Computed values

trigonal Mo₃S₃Se₂Te in P3m1 / vdW-DF3-opt2 / mean density of states in a window of roughly ±0.2 eV centred on E_F: 0.420 states/eV per atom
orthorhombic Y₂PdSn in Amm2 / DFT (PBEsol) / Voigt-Reuss-Hill Poisson ratio ν_VRH: 0.328 / isotropic aggregate V_P: 4.178 km s⁻¹ / aggregate shear-wave velocity V_S: 2.113 km s⁻¹ / Debye temperature from elastic wave velocities: 243.7 K
orthorhombic Zr₂AlN₃ in Immm / r2SCAN-L / E_f: -1.52 eV atom⁻¹
hexagonal Ti₂ZrMoN₄ in P-6m2 / rev-vdW-DF2 (remark: doubtful: it includes the strain energy of another functional's geometry) / E_f: -1.40 eV atom⁻¹
B31 nickel monosilicide, uniaxial strain ε = -1% along [001] / DFT (r2SCAN) / average volume per atom: 11.9 A^3/atom [experimental value: unstrained NiSi (Pnma): volume 12.15 Å³/atom (diffraction)]
In3GaP2Sb2 in Pmm2 / optPBE-vdW / lowest zone-center optical phonon frequency (negative if imaginary): 26.80 1/cm
hexagonal vanadium phosphide in P6₃/mmc, starting from the wurtzite structure / DFT (LDA) (remark: doubtful: it includes the strain energy of another functional's geometry) / energy relative to the NiAs-type phase: 453.9 meV atom⁻¹
NiCu2Ag in P2/m / PET-OMat-S (machine-learned potential) / VRH shear modulus G: 48.52 GPa / Hill Young's modulus E_H: 130.2 GPa / maximum zone-centre phonon frequency ω_max of the modelled cell: 258.4 1/cm / excess enthalpy over a mechanical mixture of R-3m NiCu₃ and R-3m NiAg₃: 84.96 meV atom⁻¹ / Voigt-Reuss-Hill Poisson ratio ν_VRH: 0.342 / isotropic aggregate V_P: 4.648 km s⁻¹
Cu2GaBTe4 in I-4, +0.5% uniaxial strain along [100] / DFT (r2SCAN) (remark: doubtful) / low-frequency dielectric constant: 12.6
AgHg2GaSe2S2 in Fmm2 / DFT (PBEsol) / average volume per atom: 24.7 A^3/atom
tetragonal ScMnAu₄ in P4/mmm / DFT (PBEsol) / net magnetic moment μ: 0.63 Bohr magnetons per atom
tetragonal Ca₂AuMg in P4/mmm / MACE-MPA-0 (machine-learned potential) / lowest zone-center optical phonon frequency (negative if imaginary): 29.41 1/cm
tetragonal ordered Sr₁.₅Ca₀.₅Ga in P4/mmm / DFT (r2SCAN) / ab-plane electron-phonon resistivity at 300 K: 45.31 μΩ·cm / c-axis ρ_e-ph at 300 K: 49.68 μΩ·cm / λ_ep: 0.459 / mean free path of electrons at 300 K: 5.904 nm
orthorhombic Cs₂K₃NaH₄Br₂ in Amm2 / DFT (LDA) / CBM effective mass: 0.66 m_e
cubic Rb₃SeO₄F in P-43m / DFT (PBEsol) / VRH shear modulus G: 13.21 GPa / Hill Young's modulus E_H: 34.30 GPa / elastic constant C11: 41.95 GPa / elastic constant C12: 21.65 GPa / elastic constant C44: 15.75 GPa
Li4OBrI in I4mm / hybrid DFT (HSE06) / calculated direct band gap: 5.600 eV